DFT results

| crystal | space group | case | method | remark | volume [Å³ per atom] | measured |
|---|---|---|---|---|---|---|
| C2H8N2 | No. 14 | at 4 gigapascals | HSE06+D3 | - | 5.9 | C2H8N2 (P21/c) at ambient pressure: volume = 6.70 Å³/atom (296 K, diffraction) |
| MnMoAs | No. 129 | +3% [100] uniaxial strain | PET-OMat-S (machine-learned potential) | - | 15.7 | - |
| Ga4InP4Sb | No. 160 | - | r²SCAN | - | 22.9 | - |
| CuMoTi6 | No. 47 | - | EAM (force field) | doubtful: it relaxed to a cell whose proportions differ from the given one's by over 8% | 16.7 | - |
| Ca2MgAg4Al3 | P-4m2 | - | GGA-PBEsol | - | 20.9 | - |
| L11 CuPt | - | -1.5% [11-20] uniaxial strain | MACE-MPA-0 (machine-learned potential) | - | 13.9 | - |
| TiMoN | I41md | -1% uniaxial strain along [110] | GGA-PBEsol | - | 11.8 | - |
| Sn2CaSrO6 | No. 123 | - | GGA-PBEsol | - | 13.2 | - |
| Al7Co2Mn2 | No. 12 | - | GGA-PBEsol | - | 13.2 | - |
| ZrTaNi2Ge4 | P4mm | - | BEEF-vdW | - | 15.8 | - |
| PbLa2I2 | No. 166 | (001) biaxial strain, ε = -1% | vdW-DF3-opt1 | - | 38.9 | - |
| C7H8N4S | P21 | at 2 GPa | r2SCAN+D3(BJ) | doubtful: the cell isn't fully relaxed | 8.6 | C7H8N4S (P21) at ambient pressure: volume = 10.49 Å³/atom (296 K, diffraction) |
| TiZnH6 | No. 225 | - | r²SCAN | - | 11.2 | - |
| SnMg2Rb4Si | No. 38 | - | r²SCAN | - | 40.8 | - |
| W2Si3Ge | No. 38 | - | GGA-PBEsol | - | 14.0 | - |
| Ge4SSe2Te | No. 10 | at 3 gigapascals | vdW-DF3-opt1 | - | 21.5 | - |